Calculated properties

BaO (P63mc) by DD-r2SCANH with spin-orbit coupling -> excess of the least direct gap over the band gap by DD-r2SCANH 0.37 eV
Mn2MoC (Cmcm, orthorhombic) by r²SCAN -> formation energy 0.04 eV per atom
AlGeSe (P63mc) by r2SCAN+rVV10 -> bulk modulus 37 GPa
Ge3N4 (P-3m1) by r²SCAN -> bulk modulus 96 GPa [measured: Ge3N4 (Fd-3m): bulk modulus 254 GPa (room-temperature compression curve)]
LaCr2Th2N6 (I4/mmm), (103) surface by GGA-PBEsol -> surface energy 1.62 J/m²
ZrO5C2 (C2/c, monoclinic) by r2SCAN+rVV10 -> density 3.26 g/cm³, energy above competing phases 98 meV/atom, cohesive energy 6.56 eV/atom
ε-NbN (P63/mmc, hexagonal) by r²SCAN -> density 8.17 g/cm³, energy above competing phases 246 meV/atom, cohesive energy 6.70 eV/atom, states at Fermi level 0.65 per eV per atom [measured: NbN (NaCl type, Fm-3m): cohesive energy 7.49 eV per atom; NbN (cubic, Fm-3m): density 8.47 g/cm³ (298 K)]
VMn2S4 (C2/m, monoclinic) by r2SCAN+rVV10 -> density 3.93 g/cm³, energy above competing phases 18 meV/atom, cohesive energy 4.53 eV/atom, states at Fermi level 0.19 per eV per atom